First-principles data

We ran HSE06 on the chalcopyrite ZnSnN2(001) surface (Sn (out of ZnSn) termination above 2 N, from the bulk band edges) and found that its E_vac − E_CBM is 4.5 eV. We ran HSE06 on the skutterudite IrAs3(310) surface (half a layer of Ir termination above As, from the bulk band edges) and found that its E_vac − E_CBM is 3.5 eV. We ran r2SCAN+rVV10 on the BiCuO2(11-2) surface (space group P21/m, no. 11) (BiO termination above CuO, from the bulk band edges) and found that its E_vac − E_CBM is 3.6 eV. We ran HSE06 on the cubic Rb2S(111) surface (Rb termination above S, from the bulk band edges) and found that its E_vac − E_CBM is 0.5 eV. We ran r2SCAN on the CaRuO4(001) surface (space group Pbcn, no. 60) (O termination above O, from the bulk band edges) and found that its E_vac − E_CBM is 5.5 eV. When the Na2OsO4(21-30) surface (space group P-62m, no. 189) (O termination above NaO (out of NaO2), O, Na, Os (out of NaOs) and O, from the bulk band edges) is calculated with HSE06, the E_vac − E_CBM is 3.7 eV. We ran r2SCAN on the (103) surface of stannite Cu2MnSnSe4 (space group I-42m) (ending in Se over Mn, from the bulk band edges) and found that its E_vac − E_CBM is 5.5 eV. We ran r2SCAN on the Sr2VO4Cl(010) surface (space group Pbcm, no. 57) (Sr termination above 2 O, from the bulk band edges) and found that its E_vac − E_CBM is 2.2 eV. When the Ca2FeGaO5(010) surface (space group Pnma, no. 62) (half a layer of O termination above Ca, from the bulk band edges) is calculated with HSE06, the E_vac − E_CBM is 1.9 eV. We ran r2SCAN on the Hf2Pd2InSb(100) surface (space group I-42d, no. 122) (half a layer of Pd termination above Hf2InSb, from the bulk band edges) and found that its E_vac − E_CBM is 3.8 eV. When the (001) surface of C2H3ClCuN (space group Pnma) (ending in CuH over N, from the bulk band edges) is calculated with r2SCAN+rVV10, the E_vac − E_CBM is 2.0 eV. When the BaCaMgF6(10-12) surface (space group P-31c, no. 163) (F termination above 2 F, from the bulk band edges) is calculated with r2SCAN, the E_vac − E_CBM is 1.2 eV. We ran r2SCAN+rVV10 on the Ag2InGaTe4(101) surface (space group I-4, no. 82) (Ag termination above Te, from the bulk band edges) and found that its E_vac − E_CBM is 4.4 eV. We ran r2SCAN+rVV10 on the MgMnSe2(001) surface (space group P-4m2, no. 115) (half a layer of Mg termination above Se, from the bulk band edges) and found that its E_vac − E_CBM is 4.5 eV. We ran HSE06 on the (110) surface of AuGeP (space group C2) (ending in P over Au, from the bulk band edges) and found that its E_vac − E_CBM is 4.9 eV. When the chalcopyrite-type BeSiP2(101) surface (half a layer of P termination above Be, from the bulk band edges) is calculated with r2SCAN, the E_vac − E_CBM is 3.8 eV. When the NiGaCr4Se8(111) surface (space group F-43m, no. 216) (Cr termination above Ni, from the bulk band edges) is calculated with HSE06, the E_vac − E_CBM is 3.5 eV. When the Mn2GeO4(100) surface (space group Pnma, no. 62) (Mn termination above 2 O, from the bulk band edges) is calculated with HSE06, the E_vac − E_CBM is 2.4 eV. When the (01-15) surface of SmCuO2 (space group R-3m) (ending in half a plane of Cu over SmO2, from the bulk band edges) is calculated with r2SCAN (remark: 4f levels left out), the E_vac − E_CBM is 1.7 eV. When the CaMn2P2(10-11) surface (space group P-3m1, no. 164) (Mn termination above P, from the bulk band edges) is calculated with r2SCAN, the E_vac − E_CBM is 2.9 eV. When the wurtz-stannite Cu2HgSiSe4(110) surface (HgSe termination above CuSe, from the bulk band edges) is calculated with r2SCAN, the E_vac − E_CBM is 4.5 eV. When the rock-salt CaTe(110) surface (CaTe termination above CaTe, from the bulk band edges) is calculated with r2SCAN+rVV10, the E_vac − E_CBM is 3.0 eV. Measurements on CaTe (Fm-3m) find an electron affinity of 3.53 eV (temperature dependence of conductivity and thermionic emission). When the La11Mn3C18(0001) surface (space group R-3, no. 148) (La termination above La9Mn3C18, from the bulk band edges) is calculated with r2SCAN, the E_vac − E_CBM is 2.3 eV. When the TlBF4(001) surface (space group Pnma, no. 62) (F termination above F and Tl, from the bulk band edges) is calculated with r2SCAN, the E_vac − E_CBM is 2.1 eV. When the MgVF6(011) surface (space group P-1, no. 2) (F termination above 2 F, from the bulk band edges) is calculated with HSE06, the E_vac − E_CBM is 6.2 eV. We ran r2SCAN on the In3AlO6(10-11) surface (space group R-3, no. 148) (half a layer of In termination above O and O, from the bulk band edges) and found that its E_vac − E_CBM is 4.0 eV. We ran r2SCAN+U on the (001) surface of BaMoOF4 (space group Pbcm) (ending in F over BaMoF2, from the bulk band edges) and found that its E_vac − E_CBM is 4.4 eV. When the rhombohedral K2LiAlF6(0001) surface (half a layer of Li termination above K, from the bulk band edges) is calculated with HSE06, the E_vac − E_CBM is -1.5 eV. When the (010) surface of beta-Sr2SiO4 (space group P21/c) (ending in half a plane of Sr2O2 over Sr, from the bulk band edges) is calculated with r2SCAN, the E_vac − E_CBM is -0.9 eV. When the C2H4CuN8O2(100) surface (space group P-1, no. 2) (H termination above 2 N, from the bulk band edges) is calculated with HSE06, the E_vac − E_CBM is 4.2 eV. When the Sr3Ti2O5F4(001) surface (space group I4/mmm, no. 139) (TiO2 termination above SrO, from the bulk band edges) is calculated with HSE06, the E_vac − E_CBM is 3.4 eV. When the Ba3CaSn2(011) surface (space group Ibam, no. 72) (Sn termination above Ba, from the bulk band edges) is calculated with HSE06, the E_vac − E_CBM is 2.7 eV.